DFT results

| Formula | Space group | measured | Theory | Remark | E_form [eV per atom] |
|---|---|---|---|---|---|
| lanthanum bismuth gallium oxide (LaBiGa2O6) | R3 | - | SevenNet-l3i5 (machine-learned potential) | - | -2.1 |
| lithium niobate-type TiMgO3 | - | TiMgO3 (R-3): formation enthalpy -1572 kJ/mol (powder, 298 K, quoted from thermochemical tables) | r²SCAN+D3(BJ) | - | -3.3 |
| Ag2HgSnS4 | I-42m | - | HSE06 | - | -0.3 |
| K3Mg2F7 | I4/mmm | - | r²SCAN+D3(BJ)-ATM | - | -3.5 |
| NaAg2InCl6 | R3 | - | optB88-vdW | doubtful: it includes the strain energy of another functional's geometry | -1.2 |
| Ba2AsPS6 | R3 | - | rVV10 | - | -1.2 |
| Mo2RuNi | Pmm2 | - | revTPSS | - | 0.0 |
| scandium sulfide (Sc2S) | P63mc | - | HSE06 | - | -1.4 |
| Sc2TiZn6 | P6/mmm | - | MS-PBEl | doubtful: it includes the strain energy of another functional's geometry | -0.3 |
| B5N3PAs | Imm2 | - | PET-OMAD-S (machine-learned potential) | - | -0.4 |
| gold bismuth oxide (AuBiO2) | P21/m | - | r2SCAN | - | -0.8 |
| Mg4PtCu | I422 | - | PET-MAD-S 1.6 (machine-learned potential) | - | -0.4 |
| Ti2CB | P-3m1 | - | r2SCAN | - | -0.7 |
| Ga3AlAsSb3 | Pmm2 | - | PET-MAD-S 1.6 (machine-learned potential) | - | -0.3 |
| lithium tantalum nitride (LiTaN2) | I-42d | - | r2SCAN | - | -1.2 |
| InSbSe3 | Cmc21 | - | rVV10 | - | -0.4 |